DFT results

compound & space group & system & theory & computed band-gap energy [eV] & lab value \\
\hline
Ga & I-43d & -0.5% biaxial strain in the (111) plane & PBE+D4 & 0.00 & unstrained Ga (Cmce): band gap = 0 eV (a metal, no gap) \\
HfS3 & P21/m & +4.5% biaxial strain in the (001) plane & GW (G0W0@PBE) & 2.06 & unstrained HfS3 (ZrSe3 type, P21/m): optical gap = 1.95 eV (diffuse reflectance spectroscopy) \\